DFT results

According to MACE-MPA-0 (machine-learned potential), ZB gallium(III) arsenide (+4.5% uniaxial strain along [110]) (remark: without LO-TO splitting) has a maximum zone-center phonon frequency (no LO-TO splitting) of 244 cm^-1. As measured, unstrained GaAs (F-43m) has a highest zone-centre phonon of 268.2 cm⁻¹ (far-infrared ellipsometry). According to DFT (LDA), Mo2SSe2Te (No. 156) (+0.5% biaxial strain in the (0001) plane) has a V/N of 20.2 A^3/atom. At the MACE-MPA-0 (machine-learned potential) level, Al4Cu2NiPt (No. 47) (remark: doubtful: it relaxed to a cell whose proportions differ from the given one's by over 8%) shows a formation enthalpy of -0.50 eV per atom. According to DFT-PBEsol, anatase TiO2 (I41/amd) (-2% biaxial strain in the (001) plane) has a total energy per atom referenced to zero strain of 7.934 meV per atom and an average in-plane stress (σxx + σyy)/2 (tensile > 0) of -5.394 GPa. At the SevenNet-0 (machine-learned potential) level, Co3Rh3TaW (No. 115) shows a formation enthalpy of -0.26 eV per atom. According to DFT-PBEsol, Al2AsSb (No. 160) has a bulk modulus B of 61 GPa. At the PBE+U level, GeMg2O6Ti (No. 146) (-2.4% biaxial strain in the (10-10) plane, other dimensions held) shows an electron effective mass m* of 1.47 m₀. According to PBEsol+D3, CdS2Se2Zn3 (No. 35) (+1.6% biaxial strain in the (100) plane) has a V/N of 22.3 A^3/atom.